Simulation summary

PET-OMat-S (machine-learned potential) gives In$_{2}$Sb$_{2}$Se$_{3}$Te$_{3}$ in Imm2 a volume per atom of 29.3 Å3/atom.
GFN1-xTB (tight binding) predicts that TaNbW2Se6S2 in Pm has a volume per atom of 17.9 Å3/atom.
MACE-MPA-0 (machine-learned potential) predicts that Ba2Sr2MoRuO8 in Amm2 has a volume per atom of 15.3 Å3/atom.
PBEsol predicts that TlLi$_{3}$Te$_{3}$ in Pm$\bar{3}$m has a volume per atom of 29.8 Å3/atom.
PBE+D3(BJ) gives HfZr2VSe8 in C2/m a volume per atom of 22.8 Å3/atom.
PBEsol predicts that NbTa$_{2}$N$_{3}$ in P$\bar{6}$2m has a volume per atom of 11.2 Å3/atom.
When CuSe (P63/mmc) is measured, the volume is 19.31 Å³/atom (diffraction). PBE+D3(BJ) gives CuSe in P4/nmm a volume per atom of 17.9 Å3/atom.
Experimentally, CeO2 (Fm-3m) has a volume of 13.19 Å³/atom (295 K, diffraction). MACE-MPA-0 (machine-learned potential) predicts that cerium(IV) oxide (CeO$_{2}$) in I4$_{1}$/amd has a volume per atom of 18.3 Å3/atom.
PBE predicts that Ta$_{5}$HfN$_{6}$ in C2/m has a volume per atom of 11.0 Å3/atom.
PBEsol gives Sn$_{2}$Ag in I4/mmm a volume per atom of 22.8 Å3/atom.
PBE gives hexagonal GeSb2Te4 in R-3m a volume per atom of 30.3 Å3/atom.
PBEsol predicts that CsSrBr3 in Pnma has a volume per atom of 39.4 Å3/atom.